Computed values

monoclinic Sn₂CaSr₂N₂ (P2₁/m, monoclinic) by linear response in r2SCAN -> electron-phonon interaction constant λ 0.31
Ca2MgCl6 (C2/m), temperature: 300, mass of: Cl, mass: 79.9 by Boltzmann equation in r2SCAN+U+rVV10, with Cl's mass set to 79.9 -> average lattice thermal conductivity at 300 K (BTE, r2SCAN+U) with the atomic mass of one element changed 1.65 W/(m K), lattice thermal conductivity along the most conductive direction at 300 K from the Boltzmann transport equation (r2SCAN+U, atomic mass of one element changed) 2.25 W/(m K), lattice thermal conductivity along the least conductive direction at 300 K (BTE, r2SCAN+U, atomic mass of one element modified) 0.51 W/(m K), ratio of highest to lowest directional lattice thermal conductivity at 300 K from the Boltzmann transport equation with r2SCAN+U and a modified atomic mass for one element 4.44, average isotopically pure lattice thermal conductivity at 300 K (BTE, r2SCAN+U, atomic mass of one element modified) 1.66 W/(m K), mean phonon Γ/ω at 300 K (r2SCAN+U BTE, atomic mass of one species altered) 4.90 %
BaCa2MgSi2O8 (P-3), temperature: 300, mass of: Ba, mass: 40.1 by Boltzmann equation in r2SCAN, with Ba's mass set to 40.1 -> orientation-averaged phonon thermal conductivity at 300 K from the Boltzmann transport equation using r²SCAN and a modified mass for one element 4.47 W/(m K), r2SCAN BTE phonon thermal conductivity κ_ph in the direction of poorest heat conduction at 300 K, with one element assigned a different mass 4.09 W/(m K), ratio of maximum to minimum directional lattice thermal conductivity at 300 K from the Boltzmann transport equation with r2SCAN and an altered atomic mass for one element 1.28, direction-averaged κ_L at 300 K without isotope scattering (r2SCAN phonon BTE, modified atomic mass for one element) 4.50 W/(m K), mean phonon Γ/ω at 300 K (r2SCAN BTE, atomic mass of one species altered) 1.97 %, wave-like tunneling fraction of the lattice thermal conductivity at 300 K from the Boltzmann transport equation in r2SCAN with the mass of one element altered 10.17 %
tetragonal PbBe₂GeAs₄ (I4̄, tetragonal) by r²SCAN -> a-axis lattice thermal conductivity at 300 K (r2SCAN, phonon BTE) 20.68 W/(m K), κ_lat,b (300 K, BTE, r2SCAN) 20.68 W/(m K), lattice thermal conductivity along the c axis at 300 K (BTE, r2SCAN) 16.76 W/(m K), κ-weighted median phonon MFP (r2SCAN, BTE, 300 K) 291.0 nm, r2SCAN-BTE orientationally averaged lattice thermal conductivity at 300 K in the isotopically pure limit 19.77 W/(m K), 4ph scattering rate Γ_4ph normalised by the total rate for heat-carrying modes at 300 K (BTE with r2SCAN force constants) 6.8 %
trigonal SrCl₂·6H₂O (P321, trigonal) by r2SCAN+rVV10 -> V/N 10 Å3/atom; vs experiment: volume = 10.78 Å³/atom (diffraction)
pseudobrookite TiGa₂O₅ by r²SCAN -> ρ 5.00 g cm⁻³, formation energy with respect to competing phases 43 meV/atom, cohesive energy 5.58 eV/atom
hexagonal Sc₂O₂S (P6₃/mmc, hexagonal), start: r²SCAN by G0W0 from r2SCAN -> lowest direct E_g^QP (G0W0 from r2SCAN) 4.34 eV, energy difference between the lowest direct and fundamental quasiparticle gaps (G₀W₀, r²SCAN starting point) 0.46 eV
monoclinic TaAlO₄ (C2/m, monoclinic) by r2SCAN for the defects, against the other code's G0W0 band edges -> p-type Fermi-level pinning energy relative to the G₀W₀ valence band maximum 2.46 eV, n-type pinning energy below the G0W0 conduction band minimum 0.55 eV